Computed values

| Compound | Space group | System | experiment | Functional | Remark | Result |
|---|---|---|---|---|---|---|
| tetragonal CuSrSeF | P4/nmm | - | volume 18.25 Å³/atom (diffraction) | DFT-r2SCAN | - | V/N 18.2 Å3/atom |
| hexagonal InN | - | - | C12 104 GPa (298 K); InN (P63mc): C11 225 GPa (film, grazing-incidence inelastic x-ray scattering), C13 108 GPa (film, grazing-incidence inelastic x-ray scattering), C33 265 GPa (film, grazing-incidence inelastic x-ray scattering) | DFT-r2SCAN | - | Hill shear modulus 56.75 GPa; E_Hill 149.9 GPa; elastic stiffness c11 223.0 GPa; elastic stiffness c12 109.9 GPa; elastic stiffness c13 90.33 GPa; elastic stiffness c33 228.3 GPa |
| monoclinic GaPt2S3 | Cm | - | - | MACE-MPA-0 (machine-learned potential) | - | Hill shear modulus 28.13 GPa; E_Hill 77.32 GPa; Poisson's ratio (Voigt–Reuss–Hill average) 0.374; longitudinal sound speed in the polycrystalline material 4.152 km s⁻¹; polycrystalline shear wave velocity 1.860 km s⁻¹; Debye temperature from elastic constants 234.4 K |
| ZrNbCoSi2 | I-4m2 | - | - | DFT-r2SCAN | - | polycrystalline shear wave velocity 3.159 km s⁻¹; Debye temperature from elastic constants 419.1 K |
| orthorhombic SnZr3 | Cmcm | - | SnZr3 (A15, Pm-3n): band gap 0 eV (a metal, no gap) | optPBE-vdW | - | calculated band gap Eg 0.00 eV |
| monoclinic ordered Cd0.6Zn0.4Se0.6Te0.4 | Cm | under uniaxial strain of -1.5% in the [100] direction | - | DFT-PBEsol | - | mh* (harmonic average over directions) 0.404 m0; elastic strain energy 1.236 meV per atom; axial stress under uniaxial loading (tensile positive) -0.899 GPa |
| tetragonal Ga2In3N4As | I-4m2 | - | - | PET-OMat-S (machine-learned potential) | without LO-TO splitting | maximum zone-center phonon frequency (no LO-TO splitting) 537 cm^-1 |
| hexagonal Al3Co6Y2B | P-6m2 | uniaxially strained by -3% along [0001], zero transverse strain | - | DFT-PBEsol | doubtful | elastic strain energy 8.798 meV per atom |
| rhombohedral ordered Sn0.2Ge0.8Se0.8Te0.2 | R3m | - | - | rev-vdW-DF2 | - | E_f -0.25 eV/atom |
| rhombohedral NiMn3Si4 | R3 | - | - | rMS-RPBEl | doubtful: it includes the strain energy of another functional's geometry | E_f -0.41 eV/atom |
| cubic Zn4P6N12S | I-43m | - | - | DFT-HSE06 | - | calculated band gap Eg 5.79 eV |
| orthorhombic ordered Mg0.25Cd0.75Se0.5Te0.5 | Cmm2 | - | - | PBEsol+U | - | mh* (harmonic average over directions) 0.226 m0 |